DFT results

| Compound | Symmetry | Case | Theory | Remark | Theoretical band gap [eV] | measured |
|---|---|---|---|---|---|---|
| HfTa2Ru3 | P4/mmm | - | HISS | - | 0.00 | - |
| HfTiGe | Ima2 | - | HSE06 | - | 0.00 | - |
| Ba2InSbO6 | Fm-3m | - | HISS+SOC | - | 4.05 | - |
| trigonal AgC2N3 | P3121 | +2% uniaxial strain along [1-100] | HSE06 | - | 4.55 | - |
| HfMoSe4 | C2/m | - | HISS | - | 0.00 | - |
| Mg3ZnTe4 | I-42m | - | WC | - | 1.93 | - |
| Li2RaSiSe4 | I-42m | - | PBEsol | - | 1.91 | - |
| Zr3S4Te2 | P-3m1 | -0.5% biaxial strain in the (0001) plane | LDA | - | 0.00 | - |
| BSeF | Amm2 | lattice parameters set to BSF values | HSE06+D3 | - | 2.89 | - |
| defect stannite ZnGa2Se4 | - | - | r2SCAN+D4 | - | 1.64 | band gap = 2.44 eV (defective stannite, single crystal, 0 K, temperature-dependent optical absorption) |
| Ti4MoWC4 | Pm | biaxial ε_∥ = -1.5%, (001) plane | HSE06 | - | 0.00 | - |
| ordered GaP0.2As0.8 | I-4m2 | biaxial ε_∥ = -1.6%, (001) plane | TM | doubtful: the cell may not be fully relaxed | 1.17 | GaP0.2As0.8 (alloy, F-43m): band gap = 1.67 eV (polycrystal, 1e+17 carriers per cm³, 300 K, direct, electroreflectance) |
| weberite-type La3TaO7 | Cmcm | -1% uniaxial strain along [010] | r2SCAN0+SOC | - | 6.01 | unstrained La3TaO7 (orthorhombic weberite, Cmcm): band gap = 4.6 eV |
| FrK3I4 | Cmmm | - | r2SCAN | - | 4.29 | - |
| CdZn2S2Se | I-4m2 | - | DD-r2SCANH | - | 2.73 | - |
| CdI2-type TiTe2 | - | under uniaxial strain of +1% in the [1-100] direction | rVV10 | - | 0.00 | unstrained TiTe2 (P-3m1): band gap = 0 eV (metallic, no gap) |
| SrPdSb | Cmcm | - | HSE06 | - | 0.00 | - |
| Ba2WO5 | Pnma | +3% strain along the [001] axis, no transverse cell relaxation | DSH | - | 5.51 | unstrained Ba2WO5 (Pnma): band gap = 3.9 eV (powder, UV-vis diffuse reflectance) |
| Zr3MoPt2Si3 | Amm2 | - | r2SCAN | - | 0.00 | - |
| RbSnSb | P3m1 | - | HSE06 | - | 0.48 | - |
| SeTe2 | P1 | +1% biaxial strain in the (001) plane | optB88-vdW | - | 0.60 | - |
| CuAl2-type In2Cu | I4/mcm | +3% [001]/[100] shear strain | HSE06 | - | 0.00 | - |
| CdAt2 | R-3m | - | HSE06+D3 | - | 2.20 | - |
| RbI2 | I4/mmm | - | B1WC | - | 2.62 | - |